First-principles data

Within PET-OMAD-S (machine-learned potential), Zr$_2$Ta$_3$C$_5$ (R$\bar{3}$m) is found to have a bulk modulus of 268 GPa.
ScGeSbTe$_4$ (Cm) was studied in MACE-MPA-0 (machine-learned potential), where its formation energy equals -0.43 eV/atom.
Within rVV10, a sheet of MoVSe2Te2 (Pm) (2 layers) is found to have a density of states within about 0.2 eV of the Fermi level of 0.583 states/eV per atom, a spin polarisation near the Fermi level of -32.15 % and a largest spin moment on one atom of 0.714 μB.
RuNiCu$_2$Al$_4$ (Amm2) was studied in HSE06, where its density of states within about 0.4 eV of the Fermi level equals 0.229 states/eV per atom.
Within HSE06, the MnCo$_3$Al$_2$ (101) surface (P4/mmm) (film 5.4 angstroms in thickness) is found to have a density of states within about 0.2 eV of the Fermi level of 0.272 states/eV per atom, a spin polarisation near the Fermi level of 4.53 % and a largest spin moment on one atom of 3.808 μB.
Substitutional lead on the rhodium site (Pb$_\text{Rh}$) in Ca$_2$Rh (Fm$\bar{3}$m) (1 out of 16) was studied in r2SCAN+SOC, where its density of states within about 0.4 eV of the Fermi level equals 0.538 states/eV per atom.
Within PBEsol, a neutral O vacancy (site 2 of 4) in Sr3NbTi2O9 (Cmmm) (30-atom cell) is found to have a density of states within about 0.4 eV of the Fermi level of 0.308 states/eV per atom.
Within PBEsol, Sr$_2$PdTeO$_6$ (C2/m) is found to have a bulk modulus of 118 GPa.
Within r2SCAN+SOC, Ag$_2$GaGeTe$_4$ (I$\bar{4}$) is found to have a density of states within about 0.4 eV of the Fermi level of 0.312 states/eV per atom.
Within CHGNet 0.3.0 (machine-learned potential), Pt$_8$ZrSn$_7$ (C2/m) (near pair) is found to have an interaction energy of the pair (negative for attraction) of 0.050 eV.
YNiZnSi$_2$ (I$\bar{4}$m2) was studied in r2SCAN, where its density of states within about 0.2 eV of the Fermi level equals 0.216 states/eV per atom.
Substitutional gallium on the manganese site (Ga$_\text{Mn}$) in L12 MnPt$_3$ (1 out of 8) was studied in r2SCAN, where its lattice constant a equals 3.908 Å, its mean distance from the doped site to its 12 nearest neighbours equals 2.764 Å and its change in volume per atom equals 0.057 %.
Within HSE06+D3(BJ), a neutral selenium-on-sulfur antisite defect (Se$_\text{S}$) (site 3 of 4) in Zr$_2$TiS$_4$Se$_2$ (Cm) (36-atom host supercell, chemical potentials taken from the elemental phases) (remark: doubtful: it includes the strain energy of another functional's geometry) is found to have a formation energy of 0.43 eV.
Within r2SCAN+SOC, the neutral zinc vacancy (V$_\text{Zn}$) (site 1 of 3) in Cd$_3$Zn$_3$S$_4$Te$_2$ (Cm) (36-atom host supercell, chemical potentials taken from the elemental phases) (remark: doubtful: it includes the strain energy of another functional's geometry) is found to have a formation energy of 2.03 eV.
Within r2SCAN, the CaAg$_2$GeS$_4$ (100) surface (I222) (film 10.2 angstroms in thickness) is found to have an electron affinity of 4.40 eV.
the CrGa$_2$Sb$_2$ (010) surface (Ibam) (film 11.7 angstroms in thickness) was studied in PET-OMat-S (machine-learned potential), where its surface energy equals 0.22 J/m2.
Within r2SCAN, a neutral cobalt-on-boron antisite defect (Co$_\text{B}$) (site 1 of 2) in MgScCo$_4$B$_4$ (P4/mmm) (supercell of 40 atoms) is found to have a density of states within about 0.4 eV of the Fermi level of 0.481 states/eV per atom.
Within PBEsol, substitutional cadmium on the gold site (Cd$_\text{Au}$) in tetra-auricupride (AuCu) (1 out of 16) is found to have a substitution energy of 0.11 eV.
the Ca$_2$PdH$_4$ (100) surface (I4/mmm) (film 7.0 angstroms in thickness) was studied in PBEsol, where its electron affinity equals 3.29 eV.
the MgCdZn$_2$Te$_4$ (11$\bar{2}$0) surface (P3m1) (film 6.6 angstroms in thickness) was studied in LDA, where its ionization potential equals 5.71 eV.
Hf$_2$FeCu (P4/mmm) was studied in PBEsol, where its density of states within about 0.2 eV of the Fermi level equals 0.836 states/eV per atom, its mean Fermi velocity equals 3.102 10⁵ m/s, its spin polarisation near the Fermi level equals 15.23 %, its shear modulus (Hill average) equals 43.84 GPa, its Young's modulus (Hill average) equals 120.2 GPa and its elastic constant C11 equals 203.3 GPa.
The (11-20) surface of Zr3C (R-3m) (6.5 Å film) was studied in HSE06 (remark: doubtful: it includes the strain energy of another functional's geometry), where its surface energy equals 2.13 J/m2.
the VSn$_2$ (101) surface (I4/mcm) (film 8.3 angstroms in thickness) was studied in HSE06, where its work function equals 4.25 eV.
AgAu$_3$Hg$_4$Se$_4$ (P$\bar{1}$) was studied in HSE06, where its calculated band gap equals 0.92 eV.
Ca$_2$H$_3$F (Pmc2$_1$) was studied in SevenNet-l3i5+D3(BJ) (machine-learned potential), where its formation energy equals -1.43 eV/atom.
Within HSE06, ScHfPt$_6$ (P4/mmm) is found to have a density of states within about 0.4 eV of the Fermi level of 0.357 states/eV per atom.
the Cu$_2$ZnI$_4$ (101) surface (I$\bar{4}$2m) (film 10.6 angstroms in thickness) was studied in HSE06, where its calculated band gap equals 3.42 eV. Experimentally, Cu2ZnI4 (I-42m) has a band gap of 3.1 eV (film, optical absorption).
Ta$_2$Pd (P4/nmm) was studied in r2SCAN, where its lattice constant a equals 3.287 Å and its lattice constant c equals 9.391 Å.
the W$_2$IrRh (100) surface (I4/mmm) (film 9.7 angstroms in thickness) was studied in HSE06, where its work function equals 4.62 eV.
Within MACE-MPA-0 (machine-learned potential), the TiNiAl$_2$ (110) surface (P4/mmm) (film 6.0 angstroms in thickness) is found to have a surface energy of 1.64 J/m2.
La$_3$NiIn$_3$Ge$_2$ (P$\bar{6}$2m) was studied in r2SCAN, where its volume equals 24.4 Å³/atom.
Within PET-OMat-S (machine-learned potential), substitutional germanium on the phosphorus site (Ge$_\text{P}$) in chalcopyrite MgSiP$_2$ (I$\bar{4}$2d) (1 out of 20) is found to have a substitution energy of 1.72 eV.